Calculated properties

ordered Ga0.75Al0.25P (space group P3m1, No. 156), neutral v_Ga (site 6 of 6), 48-atom supercell / DFT-r2SCAN (remark: doubtful) / calculated largest energy gap near the Fermi level: 1.052 eV
V2Si2O7 (space group C2/m), Ga substituting for Si, 1 in 6 / DFT-HSE06 (remark: doubtful) / calculated largest energy gap near the Fermi level: 1.424 eV
ordered Ga1.5Al1.5BP4 (space group R3m, No. 160) / DFT-HSE06 / calculated largest energy gap near the Fermi level: 1.526 eV / calculated energy of the lowest unoccupied state relative to the highest occupied state: 1.526 eV
half-Heusler TiPtGe (space group F-43m), Ru substituting for Ti, 1 in 8 / DFT-HSE06 / calculated largest energy gap near the Fermi level: 0.693 eV / calculated energy of the lowest unoccupied state relative to the highest occupied state: 0.000 eV / total spin moment m_s of the cell: 4 μ_B / maximum atom-resolved spin moment: 2.551 μ_B
Ga7CuTe9 (space group P1, No. 1), near pair / DFT-HSE06 / calculated largest energy gap near the Fermi level: 0.754 eV / calculated energy of the lowest unoccupied state relative to the highest occupied state: 0.754 eV
hexagonal yttrium oxide (space group P-3m1, No. 164), Bi_Y, site fraction 1/12 / M11-L / calculated largest energy gap near the Fermi level: 3.875 eV / calculated energy of the lowest unoccupied state relative to the highest occupied state: 3.875 eV; vs expt.: undoped Y2O3 (cubic, Ia-3): band gap 5.6 eV
ordered Sc0.125In0.375Al0.5N (space group C2, No. 5) / DFT (LDA) / calculated largest energy gap near the Fermi level: 1.899 eV / calculated energy of the lowest unoccupied state relative to the highest occupied state: 1.899 eV
CaCdPH (space group P63mc, No. 186), Lu_Ca, site fraction 1/8 / DFT-r2SCAN / calculated largest energy gap near the Fermi level: 1.375 eV / calculated energy of the lowest unoccupied state relative to the highest occupied state: 0.000 eV
monoclinic aluminum niobate, Ga_Al, 16.7% Ga doping / HISS / calculated largest energy gap near the Fermi level: 6.043 eV / calculated energy of the lowest unoccupied state relative to the highest occupied state: 6.043 eV
zinc blende ZnS / PBEsol+U / calculated largest energy gap near the Fermi level: 2.415 eV / calculated energy of the lowest unoccupied state relative to the highest occupied state: 2.415 eV; vs expt.: band gap 3.6 eV (sphalerite)
MoSn2O6 (space group P42/mnm) / DFT-HSE06 (remark: doubtful) / calculated largest energy gap near the Fermi level: 1.587 eV
ordered Ge0.5Si0.5O2 (space group Cmmm, No. 65), P_O (next to 2 Ge and 1 Si), site fraction 1/32 / DFT-HSE06 / calculated largest energy gap near the Fermi level: 2.623 eV / calculated energy of the lowest unoccupied state relative to the highest occupied state: 2.623 eV / total spin moment m_s of the cell: 1 μ_B / maximum atom-resolved spin moment: 0.436 μ_B
ZrS3, Cl substituting for S (3-fold site) in a sheet, 4.17% Cl / HSEsol (remark: doubtful: a missing or small moment may come from starting with too little spin, or none) / calculated largest energy gap near the Fermi level: 0.785 eV / calculated energy of the lowest unoccupied state relative to the highest occupied state: 0.000 eV / total spin moment m_s of the cell: 0.000 μ_B / maximum atom-resolved spin moment: 0.000 μ_B
CaGa2As2 (space group P63/mmc, No. 194), Bi_As, 6.25% Bi doping / GW (G0W0 from r2SCAN) / calculated largest energy gap near the Fermi level: 0.443 eV / calculated energy of the lowest unoccupied state relative to the highest occupied state: 0.443 eV
SrBi2TiO6 (space group R3), N substituting for O (2-fold site), 8.33% N / BLYP / calculated largest energy gap near the Fermi level: 2.236 eV / calculated energy of the lowest unoccupied state relative to the highest occupied state: 0.000 eV
CsC (space group Pnma, No. 62) / r2SCANh / calculated largest energy gap near the Fermi level: 4.144 eV / calculated energy of the lowest unoccupied state relative to the highest occupied state: 4.144 eV
ordered Mg0.125Zn0.875S0.5Se0.5 (space group P1, No. 1), Hg_Zn (site 2 of 7), site fraction 1/14 / DFT (LDA) / calculated largest energy gap near the Fermi level: 1.133 eV / calculated energy of the lowest unoccupied state relative to the highest occupied state: 1.133 eV
beta-magnesium molybdate (space group C2/m, No. 12), Cu_Mo (site 1 of 2), site fraction 1/4 / DFT-HSE06 (remark: doubtful) / calculated largest energy gap near the Fermi level: 1.629 eV; vs expt.: undoped MgMoO4 (C2/m): band gap 4.97 eV (single crystal, optical absorption edge)
InGa6Sb7 (space group P1), neutral Ga vacancy (site 5 of 6), 28-atom cell / DFT-r2SCAN / calculated largest energy gap near the Fermi level: 0.303 eV / calculated energy of the lowest unoccupied state relative to the highest occupied state: 0.000 eV
Cs4SrSn3Se9 (space group R3, No. 146), neutral O_i, 34-atom supercell / DFT-HSE06 / calculated largest energy gap near the Fermi level: 2.549 eV / calculated energy of the lowest unoccupied state relative to the highest occupied state: 2.549 eV
hafnium germanate (space group I41/a, No. 88), vanadium at the Ge position, site fraction 1/4 / HISS (remark: doubtful) / calculated largest energy gap near the Fermi level: 4.200 eV
Mg3Cd2Zn3O8 (space group P3m1), neutral Zn-on-Mg antisite (site 3 of 3), 48-atom cell / DD-r2SCANH / calculated largest energy gap near the Fermi level: 3.123 eV / calculated energy of the lowest unoccupied state relative to the highest occupied state: 3.123 eV
Gd3BiO7 (space group Cmcm) / DFT-HSE06 / calculated largest energy gap near the Fermi level: 2.401 eV / calculated energy of the lowest unoccupied state relative to the highest occupied state: 2.401 eV / maximum atom-resolved spin moment: 6.952 μ_B
In3SeF7, ultrathin sheet / DFT-HSE06 / calculated largest energy gap near the Fermi level: 4.331 eV / calculated energy of the lowest unoccupied state relative to the highest occupied state: 4.331 eV